CoNi3Al4 [P4/mmm], +0.75% (001) biaxial strain
functional: DFT (PBEsol)
strain along the (001) plane normal: -0.957 %

ordered W0.5Mo0.5S2 [P-6m2]
functional: rev-vdW-DF2
calculated band-gap energy: 0.88 eV
experiment: W0.5Mo0.5S2 (alloy, P63/mmc): band gap 1.4 eV (photoluminescence at ambient conditions)